DFT results

Compound & Symmetry & System & experiment & Method & Remark & Result \\
\hline
rutile manganese(II) fluoride & #136 & - & - & LDA (VWN) & not the ground state & magnetization M 1.67 μB per atom \\
SrCaTi2O6 & #225 & - & - & MACE-MPA-0 (machine-learned potential) & - & bulk modulus B 178 GPa \\
CoNiAl2 & #123 & at 1.5 gigapascals & - & EAM (force field) & - & atomic volume 11.5 Å^3/atom \\
Ge5Si & #156 & biaxially strained by +1% in the (0001) plane & - & GFN1-xTB (tight binding) & - & lowest q = 0 optical phonon frequency ν_opt (minus sign if imaginary) 49.06 cm^-1 \\
MgSn2Cd2S5 & Imm2 & +1.6% biaxial strain in the (010) plane & - & DFT-PBEsol & - & largest S–ligand distance in the first coordination shell 2.937 Å; perpendicular strain ε⊥ along the (010) normal -0.888 % \\
MgGePBi & #160 & at 8 gigapascals & - & PBE+D3(BJ) & doubtful & D(E) averaged from about 0.2 eV below to about 0.2 eV above EF 0.306 states/eV per atom \\
As4Se4BrClI2 & - & sheet, +2.25% uniaxial strain along a shortest lattice vector, other dimensions held & - & HSEsol & - & computed Eg^dir 2.002 eV \\
SnGeSi2O8 & #1 & biaxially strained by +2.4% in the (001) plane & - & DFT-PBEsol & doubtful & hole conductivity effective mass (directional harmonic mean) 3.073 m₀ \\
YGa2AlN4 & #10 & keeping the YSc2AlN4 lattice & - & r2SCAN+rVV10 & - & computed bandgap 1.17 eV \\
Li2ZrTeO6 & #146 & - & - & revTPSS & doubtful: it includes the strain energy of another functional's geometry & enthalpy of formation -2.15 eV/atom \\
CuRhO2 & #166 & at 6 gigapascals & CuRhO2 (R-3m) at ambient pressure: volume 11.71 Å³/atom (diffraction) & DFT-PBEsol & - & atomic volume 10.3 Å^3/atom \\
molybdenum dioxide & #136 & keeping the PbO2 lattice & - & MACE-MPA-0 (machine-learned potential) & - & lowest q = 0 optical phonon frequency ν_opt (minus sign if imaginary) -205.8 cm^-1 \\